We ran r²SCAN on NbLu3O7 [C222_1] and found that its cell volume per atom is 13 A^3/atom.

When Sc2Ca2O5(131) surface [Cmcm] is calculated with r2SCAN+rVV10, the E_surf is 1.4 J/m2.

When ZnBeP4(001) surface [P4_3] is calculated with r²SCAN, the E_surf is 0.7 J/m2.

We ran r2SCAN+rVV10 on CsBa20O20 [Fmmm] and found that its formation energy per atom is -2.7 eV atom⁻¹.

We ran r²SCAN on CoLaGe [P2_13] and found that its formation energy per atom is -0.5 eV atom⁻¹.

We ran r²SCAN on PaInO4 [P2/c] and found that its theoretical band-gap energy is 3.4 eV.

We ran DD-RSH-CAM with spin-orbit coupling on Al2Zn5HgCu2Te10 [C2] and found that its theoretical band-gap energy is 2.0 eV.

We ran the study of adsorption in HSE06 (starting from r2SCAN's structures) on the (110) surface of chalcopyrite ZnSiAs2 [I-42d] (slab: large) and found that its HSE06 adsorption energy of H is -0.10 eV.

When TaRbO3 [Pm-3m] is calculated with r²SCAN, the total magnetic moment per atom is 0.0 μB/atom.

When VBa3Se5 [I4/mcm] is calculated with HSE, the theoretical E_gap with SO coupling is 1.24 eV.

When Mo3W3Ge2Si10 [P4mm] is calculated with r²SCAN, the formation energy per atom is -0.3 eV atom⁻¹.

When AgLaOS [P4/nmm] is calculated with r2SCAN+rVV10, the formation energy per atom is -2.3 eV atom⁻¹.

We ran r2SCAN+D4 on Al2GaTe3 [Cmc2_1] and found that its theoretical band-gap energy is 1.9 eV.

We ran r²SCAN on Sn3NiLa [Cmmm] and found that its cell volume per atom is 24 A^3/atom.

We ran derived from HSE06, and from the study of doping limits (r2SCAN, against HSE06's band edges) on Sc4Se5S [C2/m] and found that its Fermi energy range ΔEF between the two doping limits is 1.05 eV.

We ran r²SCAN on Rb7InBr4F4 [R3m] and found that its theoretical E_gap with SO coupling is 4.01 eV.

We ran r2SCAN+D4 on Bi2O3 [Pnma] and found that its total magnetic moment per atom is 0.0 μB/atom.

We ran r²SCAN on V2In2O7(211) surface [Fd-3m] (remark: perhaps lowered by a distortion) and found that its E_surf is 0.8 J/m2.

When Nb2KO4 [Pmma] (non-spin-polarized) is calculated with r²SCAN, the formation energy per atom is -2.6 eV atom⁻¹.

We ran r²SCAN on the (105) surface of Mg2CoGa2 [I4/mmm] and found that its vacuum work function is 4.1 eV.

We ran r2SCAN+U on CrSb2O6 [C2/c] and found that its density ρ is 6.31 g/cm^3 and its energy above the convex hull of competing phases is 29 meV per atom.

When BaCo2P2 [I4/mmm] is calculated with r²SCAN, the formation energy per atom is -0.9 eV atom⁻¹.

We ran r²SCAN on Ga2InN3(110) surface [Cmc2_1] and found that its E_surf is 1.8 J/m2.

When La5Si2HI [I4/mcm] is calculated with r²SCAN, the cell volume per atom is 28 A^3/atom.

We ran PET-OMat corrected by r2SCAN+U, by classical dynamics on CuY2O4 [Cmce] and found that its Ea for O diffusion (2% O-site vacancies, DFT-corrected MLIP-MD) is 1.00 eV and its log₁₀ of the 1200 K O ionic conductivity σ (O vacancy fraction 2%, may be an upper limit) is -1.06 log₁₀ of S/cm.

We ran r²SCAN on Al15AgO24 [R3] and found that its cell volume per atom is 9 A^3/atom.

Measurements on Ga2Se3 (Cc) find a volume of 24.56 Å³/atom (diffraction). We ran r2SCAN+rVV10 on beta-Ga2Se3 and found that its cell volume per atom is 25 A^3/atom.

When Ni4BaO8(01-18) surface [R-3m] is calculated with r²SCAN, the E_surf is 0.8 J/m2.

We ran r2SCAN+rVV10 on neutral Va(Cu) in WCuAgTe4 [I222] (Cu-rich limit) and found that its formation energy is 1.0 eV.

We ran r²SCAN on Mo2Nb4C5 [C2/m] and found that its density ρ is 7.93 g/cm^3, its energy above the convex hull of competing phases is 81 meV per atom, its cohesive energy is 7.26 eV atom⁻¹ and its Fermi-level density of states is 0.43 per eV per atom.

We ran r2SCAN+rVV10 on Al2La8Ba2As2O3 [I4/mmm] and found that its total magnetic moment per atom is 0.0 μB/atom.

As measured, PbSnS2 (Pnma) has an optical gap of 1.05 eV. As measured, PbSnS2 (teallite, Pnma) has a density of 6.36 g/cm³ (measured on mineral). We ran HSE06+D3 on PbSnS2 [P21/c] and found that its theoretical direct band gap is 1.43 eV, its theoretical E_gap with SO coupling is 1.15 eV, its density ρ is 6.77 g/cm^3 and its energy above the convex hull of competing phases is 10 meV per atom.